WMoPt2 (Pmm2); rVV10 (remark: doubtful: it includes the strain energy of another functional's geometry); formation enthalpy: -0.2 eV per atom
TiWSi$_4$(010) surface (Amm2), 8.4 Å film; RPBE; density of electronic states g(E) within roughly 0.2 eV on either side of the Fermi level: 0.587 states/eV per atom
Pb2ScTaO6 (Amm2), Al substituting for Pb, 1 in 6; PBE; total magnetization of the cell: 1 Bohr magnetons; maximum local spin moment: 0.200 Bohr magnetons
rock-salt GdN; PET-OMat-S (machine-learned potential); average volume per atom: 16 Å³/atom [observed: volume = 15.62 Å³/atom (diffraction)]
Cs2HfS3 (P21/m), (010) surface, 3.9 Å film; PBEsol; surface energy: 0.2 J/m2
β-SnTe, P-on-Te substitution (P$_{\mathrm{Te}}$), 1 in 16; LDA (remark: doubtful: it includes the strain energy of another functional's geometry); substitution energy: 0.9 eV
Ni$_3$Al$_5$ (C2/m); PBEsol; density of electronic states g(E) within roughly 0.4 eV on either side of the Fermi level: 0.408 states/eV per atom
GeS$_2$(0001) surface (P3$_2$21), 9.2 Å film; LDA; surface energy: 0.7 J/m2
MoCrO5S (Pm); HSEsol; calculated E$_{gap}$: 2.2 eV
PtCo$_2$Si$_6$(001) surface (Immm), 11.5 Å film; r²SCAN; density of electronic states g(E) within roughly 0.2 eV on either side of the Fermi level: 0.406 states/eV per atom
Si$_5$GeN$_8$ (R$\bar{3}$m); PBEsol; average volume per atom: 9 Å³/atom
LiCuO$_2$ (C2/m); LAK (remark: doubtful: it includes the strain energy of another functional's geometry); formation enthalpy: -1.4 eV per atom
Pb$_2$TiSnO$_6$ (Fm$\bar{3}$m); LDA; effective mass of electrons: 0.29 m0
Ga$_5$As$_3$Sb$_2$(010) surface (Cm), 6.3 Å film; PET-MAD-S 1.6 (machine-learned potential); surface energy: 0.6 J/m2
WZ InAs(10$\bar{1}$0) surface, 7.4 Å film; RPBE; CBM depth below vacuum: 3.7 eV [observed: InAs (F-43m): electron affinity = 4.9 eV (300 K)]
CuInO2 (R3m); PBEsol; average volume per atom: 13 Å³/atom [observed: CuInO2 (R-3m): volume = 13.60 Å³/atom (diffraction)]
GeLuScTiO$_6$ (R3), Hf-on-Lu substitution (Hf$_{\mathrm{Lu}}$), 1 in 4; r²SCAN; total magnetization of the cell: 1 Bohr magnetons; maximum local spin moment: 0.232 Bohr magnetons
Fe3Ge (Pm-3m), (111) surface, 4.2 Å film; LDA; net magnetic moment μ: 1.8 μB per atom
W$_2$Mo$_2$SeTe$_7$ (Pm), neutral Te-site vacancy (V$_{\mathrm{Te}}$) (site 6 of 7), 24-atom cell; rev-vdW-DF2; density of electronic states g(E) within roughly 0.4 eV on either side of the Fermi level: 0.350 states/eV per atom
RhCo(11$\bar{2}$0) surface (P$\bar{6}$m2), 6.5 Å film; PBEsol; net magnetic moment μ: 1.4 μB per atom
galaxite (MnAl$_2$O$_4$); SCAN; maximum local spin moment: 4.444 Bohr magnetons [observed: ordered moment = 3.58 μB (spinel, for Mn, 4.2 K, tetrahedral site, inversion 0.042, not corrected for inversion, neutron diffraction)]
LiAg3 (P63/mmc), neutral Ag interstitial, under +3% of biaxial strain in the (0001) plane, 24-atom cell; PBEsol; max. displacement of host atoms: 2.666 Å
Nb$_2$W$_2$SSe$_7$ (Pm); r²SCAN+rVV10 (remark: doubtful); density of electronic states g(E) within roughly 0.4 eV on either side of the Fermi level: 0.346 states/eV per atom
wurtzite AlN (P63mc), (10-10) surface, 5.4 Å film; PBEsol+D3(BJ); CBM depth below vacuum: 3.2 eV [observed: AlN (wurtzite, P63mc): electron affinity = 1.9 eV (298 K)]